First-principles data

formula	space group	system	method	remark	result	experiment
InAsS4	#82	ruthenium replacing arsenic (Ru_{As}), 1/5 substitution	DFT-PBEsol	-	net spin magnetic moment per cell 0.999 μ_B; maximum local spin moment 0.447 μ_B	-
MgPd5Ag4(110) surface	#123	6.7 Å slab	DFT-HSE06	-	theoretical band gap 0.00 eV	-
Ta2W2VC5(110) surface	#139	8.7 Å slab	DFT-PBEsol	-	electron work function 4.07 eV	-
Au4Ag3	Immm	(110) surface, 11.7 Å film	DFT (LDA)	-	electron work function 5.30 eV	-
ilmenite-type NiTiO3	-	-	DFT-PBEsol	-	net spin moment 0.40 Bohr magnetons per atom	saturation moment per atom 0.446 μB (in a saturating field, 1.5 K, pulsed-field magnetisation)
Ti3Se(110) surface	#82	14.2 Å slab	BEEF-vdW	doubtful: it includes the strain energy of another functional's geometry	surface formation energy 1.49 J m-2	-
NbN	P-62m	Ta substituting for Nb (3-fold site), 1 in 18	DFT-r2SCAN	-	D(E) averaged from about 0.4 eV below to about 0.4 eV above EF 0.136 states/eV per atom	-
KClF2(11-20) surface	#166	8.6 Å slab	SCAN+rVV10	-	electron affinity (EA) 2.89 eV	-
Ca3Mg2Ag	#123	-	DFT-r2SCAN	-	cell volume per atom 29.0 Å^3/atom	-
Y2Rh5P2	#123	selenium replacing phosphorus (Se_{P}), 1/8 substitution	DFT-HSE06	-	D(E) averaged from about 0.4 eV below to about 0.4 eV above EF 0.306 states/eV per atom	-
MgRuIrGe	#216	-	DFT-PBEsol	-	D(E) averaged from about 0.4 eV below to about 0.4 eV above EF 0.468 states/eV per atom	-
Ba6O5F	#12	-	DFT-PBEsol	-	cell volume per atom 20.6 Å^3/atom	-
La3Rh2CuIn3	P-62m	-	PET-OMAD-S (machine-learned potential)	without LO-TO splitting	highest phonon wavenumber at q = 0 (without LO–TO splitting) 168 cm⁻¹	-
SrPtPd2As	#12	magnesium replacing strontium (Mg_{Sr}), 1/6 substitution	DFT-PBEsol	-	substitution energy E_sub 1.46 eV	-
Sc2Ir5P2	#123	-	OFR2	-	D(E) averaged from about 0.4 eV below to about 0.4 eV above EF 0.366 states/eV per atom	-
TiCoAgAl	#99	neutral aluminum on the silver site (Al_{Ag}), 32 atoms per supercell	DFT-PBEsol	-	D(E) averaged from about 0.4 eV below to about 0.4 eV above EF 0.841 states/eV per atom; degree of spin polarisation around EF 0.21 %; net spin magnetic moment per cell 0.133 μ_B; maximum local spin moment 0.315 μ_B	-